Calculations on the (110) facet of double perovskite Ba2MgUO6 with r2SCAN+rVV10 (remark: edges about 1.0 eV higher on a face of like energy) yield an EA (semi-local DFT) of 3.98 eV and a semilocal ionization energy of 6.29 eV.
Calculations on the point defect P_{i} in CaGdO2 (R-3m) with r2SCAN meta-GGA (remark: with one O atom pushed out of its site, with the framework broken) yield a binding energy Eb of one inserted P atom of -0.88 eV.
With r2SCAN meta-GGA, we obtain for the (10-11) facet of ZrSb (P63/mmc) a γ_surf of 1.04 J/m2.
With r2SCAN meta-GGA, we obtain for ArRh34S30 (Pm-3m) (no spin) an enthalpy of formation of -0.47 eV/atom.
Calculations on TiNbC (Imma) with r2SCAN meta-GGA yield an enthalpy of formation of -0.61 eV/atom.
With r2SCAN+rVV10, we obtain for Bi8CrSb3S16Br4 (C2/m) a largest atom-resolved magnetic moment of 2.77 μ_B, a saturation magnetisation μ_0M_s of 0.00 T and a lowest energy among non-FM spin configurations, referenced to FM of -3 meV per magnetic atom.
Calculations on Rh7Bi4S4 (C2/m) with r2SCAN+rVV10 yield an elastic shear modulus of 33 GPa and a Young's modulus E of 91 GPa.
With r2SCAN meta-GGA, we obtain for the (10-1) facet of alpha-LaB3O6 an EA (semi-local DFT) of 1.44 eV and a semilocal ionization energy of 6.87 eV.
With r2SCAN meta-GGA, we obtain for Li2ZrWO6 (R3) a density of 5.96 g cm⁻³, an energy relative to competing phases of 48 meV per atom and a cohesive energy Ec of 6.16 eV/atom.
With r2SCAN meta-GGA, we obtain for Sc5Si4 (Cmce) a calculated bandgap energy of 0.00 eV.
With the study of a defect (r2SCAN, along one configuration coordinate), we obtain for the point defect Ni_{B} in BN (F-43m) a full width at half height of the defect luminescence band at 300 K of 0.56 eV and a Huang-Rhys factor of the defect of 4.0.
Calculations on Sb2TeSe2 (R3m) with r2SCAN+rVV10 yield a volume of 29.1 Å³/atom. Experimentally, Sb2TeSe2 (R3m) has a volume of 28.79 Å³/atom (diffraction).